Calculated properties

Crystal	Space group	Case	Method	Remark	Highest optical phonon frequency at Γ [cm⁻¹]	measured
TiCuBi	P63/mmc	-	SevenNet-l3i5 (machine-learned potential)	doubtful: it relaxed to a cell whose proportions differ from the given one's by over 8%; without LO-TO splitting	153	-
trigonal Te	P3221	+3.6% uniaxial strain along [0001]	rev-vdW-DF2	without LO-TO splitting	116	unstrained Te (crystalline tellurium (helical chains), P3121): highest zone-centre phonon = 144 cm⁻¹ (Raman spectroscopy)
defect chalcopyrite zinc selenogallate	-	-	PET-OMat-S (machine-learned potential)	without LO-TO splitting	239	highest zone-centre phonon = 259 cm⁻¹ (room-temperature Raman)
boron nitride (BN)	P-6m2, no. 187	+2.25% shear strain between [1-100] and [0001]	vdW-DF-cx	doubtful: differences from other cells or methods may come from unequal k-meshes, smearings or other settings; without LO-TO splitting	1392	unstrained BN (hexagonal, AA' stacking, P63/mmc): highest zone-centre phonon = 1366 cm⁻¹ (Raman spectroscopy)
NiFeSi4	P4/mmm, no. 123	-	DFT (r2SCAN)	without LO-TO splitting	404	-
Sc2BiLaO6	P4/mmm, no. 123	-	SevenNet-0 (machine-learned potential)	without LO-TO splitting	725	-
LaRh3B	Pm-3m	+0.75% uniaxial strain along [001]	DFT (PBEsol)	without LO-TO splitting	493	-
ordered Ge0.75Si0.25	P3m1, no. 156	+3.6% shear strain between [1-100] and [0001]	DFT (PBE)	without LO-TO splitting	381	-
Ag3YC	Pm-3m, no. 221	-	DFT (LDA)	without LO-TO splitting	442	-
CuAu-I ordered InGaAs2	P-4m2	+1.5% biaxial strain in the (001) plane	DFT (PBE)	without LO-TO splitting	217	-
K2ClBr	P4/mmm	at 4.5 GPa	PBE+D3	without LO-TO splitting	193	-
MgCd2Zn2O5	R3m	-	MACE-MPA-0 (machine-learned potential)	without LO-TO splitting	545	-
zirconium(IV) silicate (ZrSiO4)	Cmmm, no. 65	on the lattice of TiSiO4	DFT (PBE)	without LO-TO splitting	959	unstrained ZrSiO4 (zircon, tetragonal, I41/amd): highest zone-centre phonon = 1008 cm⁻¹ (Raman spectroscopy)
Sn5ZnO6	Cm, no. 8	-	MACE-MPA-0+D3(BJ) (machine-learned potential)	without LO-TO splitting	528	-
niobium iron antimonide (NbFeSb)	F-43m, no. 216	-	DFT (r2SCAN)	without LO-TO splitting	266	-
In6PAs5	P3m1, no. 156	-2.4% biaxial strain in the (0001) plane	PET-OMAD-S (machine-learned potential)	without LO-TO splitting	317	-